MgSeSnTe in P-6m2, no. 187, P = 1.5 GPa
functional: rev-vdW-DF2
calculated band gap: 0.00 eV

Al2AsInSb2 in Imm2, no. 44
functional: LDA
hole mass (harmonic mean over directions): 0.125 m_e

CdCl2F2Rb2 in P4/mmm, no. 123
functional: rev-vdW-DF2
volume: 26.7 Å³/atom

MoNbO4, nanosheet, biaxial in-plane strain ε = +1.2%
functional: PBEsol
density of states within about 0.2 eV of the Fermi level: 0.319 states/eV per atom
energy relative to the unstrained cell: 6.258 meV/atom
mean in-plane stress, positive in tension: 3.592 N/m

GeMnTe4Tl2 in I-42m, no. 121
functional: SevenNet-0 (machine-learned potential)
volume: 32.5 Å³/atom
observed: volume 30.70 Å³/atom (175 K, diffraction)

AgO3Sc in P6_3cm, no. 185
functional: PET-OMAD-S (machine-learned potential)
volume: 12.1 Å³/atom

C2K2Pt in P-3m1, no. 164
functional: r2SCAN
electron effective mass: 0.26 m_e

Al2In4P3Sb3 in Cm, no. 8, +3.6% strain along the [100] axis, no transverse cell relaxation
functional: PBE
energy relative to the unstrained cell: 9.714 meV/atom
uniaxial stress, positive in tension: 2.926 GPa

Al4CoIr in P4/mmm, no. 123
functional: PBEsol
density of states within about 0.2 eV of the Fermi level: 0.383 states/eV per atom

hexagonal manganese antimonide, spins antiparallel between neighbouring (10-10) planes
functional: PBEsol
magnetic moment: 0.00 μB/atom
observed: MnSb (P63/mmc): saturation moment per atom 1.76 μB (0 K)

CrN4Ti2Zr in P2/m, no. 10
functional: PET-OMat-S (machine-learned potential)
formation energy: -1.39 eV/atom

InSc2 in P6_3/mmc, no. 194
functional: PBEsol
lattice constant a: 4.992 Å
lattice constant c: 6.201 Å
density: 5.081 g/cm³
mean distance to the nearest neighbour: 2.955 Å
shortest distance from Sc to its first shell of neighbours: 2.882 Å
longest distance from Sc to its first shell of neighbours: 3.272 Å
observed: a = 5.05, c = 6.3 Å (powder)

Ga2NbTi in Pmmm, no. 47, -1.5% equibiaxial strain in (001)
functional: SCAN
density of states within about 0.2 eV of the Fermi level: 0.417 states/eV per atom
mean Fermi velocity: 5.396 10⁵ m/s
energy relative to the unstrained cell: 6.738 meV/atom
mean in-plane stress, positive in tension: -4.897 GPa

As2In5P3 in R3m, no. 160
functional: AM05
remark: doubtful: the gap is so narrow that the bands may be crossed or inverted
calculated band gap: 0.11 eV
observed: As2In5P3 (alloy, F-43m): band gap 0.93 eV (film, 4 K, photoluminescence)

LuYAl2O6 in R32, at 3 GPa
functional: MACE-MPA-0 (machine-learned potential)
volume: 10.0 Å³/atom

Al3CuO8Sc2 in P1, no. 1
functional: PBE
electron effective mass: 0.52 m_e